[MACE-MPA-0 (machine-learned potential)] HfZrGe2O8 (I-4), -3% biaxial strain in the (001) plane: average volume per atom = 10.4 Å^3/atom
[PBE] cubic Sc₂Fe₂₁B₆ (Fm-3m): magnetic moment = 1.42 μB/atom
[PBEsol] TiNbCo4 (F-43m), -3% biaxial strain in the (110) plane: DOS near E_F (about ±0.2 eV) = 1.462 states/eV per atom, strain energy per atom = 34.53 meV per atom, average in-plane normal stress (+ tensile, − compressive) = -15.79 GPa
[PBE] rhombohedral YIn₂GaO₆ (R3): reciprocal of the direction-averaged inverse hole effective mass = 1.910 mₑ
[PBE] trigonal SnGeSSe (P3m1): average volume per atom = 26.6 Å^3/atom
[Stillinger-Weber (force field)] tetragonal Hg₂ZnTe₃ (I-4m2) (remark: without LO-TO splitting): highest-frequency Γ mode without LO–TO splitting = 258 1/cm
[PBE] Sr2TiPbO6 (P4/mmm) (remark: doubtful: it includes the strain energy of another functional's geometry): formation energy from the elements = -2.32 eV/atom
[PBEsol] rhombohedral RuCo₃Si₄ (R3): formation energy from the elements = -0.69 eV/atom
[LDA] AuCu5Br6 (P3m1): reciprocal of the direction-averaged inverse hole effective mass = 0.547 mₑ
[PBEsol] monoclinic HfO2 (P21/c), -1% uniaxial strain along [001]: first-shell Hf bond distance (max.) = 2.207 Å, strain averaged over the two transverse directions = 0.197 %
[PBE] orthorhombic Ti₃NiSi₄ (Pmc2₁): first-shell Si bond distance (max.) = 2.793 Å
[GFN1-xTB (tight binding)] wurtzite cuprous iodide: average volume per atom = 29.7 Å^3/atom [experiment: volume = 28.51 Å³/atom (diffraction)]
[PBEsol] trigonal NbCrC (P3m1): cell parameter a = 2.987 Å, c-axis lattice parameter = 4.533 Å, D_calc = 7.441 g cm⁻³, average nearest-neighbor distance ⟨d_NN⟩ = 2.032 Å
[PBEsol] cubic Sc₂FeSe₄ (Fd-3m): magnetic moment = 0.57 μB/atom
[PBE+D3(BJ)] trigonal Pt₂SSe₃ (P3m1): average volume per atom = 19.1 Å^3/atom
[PBE] rhombohedral ZrMoC₂ (R-3m), pressurized to 9 GPa: DOS near E_F (about ±0.2 eV) = 0.318 states/eV per atom, average v_F = 5.029 10⁵ m/s